orthorhombic CdSnO$_{2}$ (space group Imma, no. 74) by PBE+D3(BJ) => ΔE$_{f}$ -1.04 eV/atom
monoclinic ordered CuIn$_{0.5}$Ga$_{0.5}$O$_{2}$ (space group P2/m, no. 10) by r²SCAN (remark: doubtful) => directional harmonic mean hole mass ⟨1/m$_{h}$*⟩⁻¹ 1.082 m0
rock-salt LiBr (space group Fm-3m), at 15 GPa by GW (G0W0 from PBE) => computed minimum direct band gap 8.271 eV; vs experiment: LiBr (rock salt, Fm-3m) at ambient pressure: band gap 7.6 eV (mostly low-temperature values)
altaite (lead telluride) by MS2 => arithmetic mean of the Voigt and Reuss shear moduli 27.49 GPa, modulus of elasticity (Hill average) 68.48 GPa, elastic stiffness c11 126.8 GPa, elastic stiffness c12 3.94 GPa, elastic stiffness c44 14.94 GPa; vs experiment: shear modulus 21.1 GPa (300 K, from measured sound speeds, ultrasonic pulse-echo), Young's modulus 58 GPa, C11 105.3 GPa (altaite, 298 K), C12 7 GPa (single crystal, 300 K), C44 13 GPa (302 K, ultrasonic pulse-echo)
monoclinic ordered WS$_{0.25}$Se$_{1.5}$Te$_{0.25}$ (space group Cm, no. 8), -0.75% biaxial strain in the (100) plane by HSE06@PBE => computed minimum direct band gap 1.645 eV
tetragonal ordered ScAl$_{0.5}$Ga$_{0.5}$Sb$_{2}$ (space group P4/mmm, no. 123) by PET-MAD-S 1.6 (machine-learned potential) => ΔE$_{f}$ -0.46 eV/atom
cubic ordered Sn$_{0.5}$Ge$_{0.5}$ (space group F$\bar{4}$3m, no. 216), +1.5% biaxial strain in the (001) plane by PBEsol => volume per atom 29.0 A^3/atom
GaAl3O6 (space group R32), R32 order with 50% unlike pairs by MACE-MPA-0+D3(BJ) (machine-learned potential) => volume per atom 8.9 A^3/atom